| Formula | Symmetry | System | Method | Result | measured |
|---|---|---|---|---|---|
| wurtzite ZnO | P63mc | Cl substituting for O, 1 in 18 | LDA | lattice parameter a 3.220 angstrom; cell parameter along the c axis 5.234 angstrom; mean distance between the dopant and its 4 nearest neighbours 2.354 angstrom; ΔV/V (per-atom volumes) 3.729 % | - |
| CrTaO4 | Cmmm | - | GGA-PBE | G_Hill 102.1 GPa; modulus of elasticity (Hill average) 264.1 GPa; max. atomic spin moment m_s 2.784 μ_B; Poisson's ratio from the Hill-averaged bulk and shear moduli 0.293; longitudinal acoustic velocity (polycrystalline average) 6.864 km s⁻¹; shear sound speed (polycrystalline) 3.711 km s⁻¹ | CrTaO4 (alloy, P42/mnm): shear modulus = 107 GPa, Young's modulus = 268 GPa |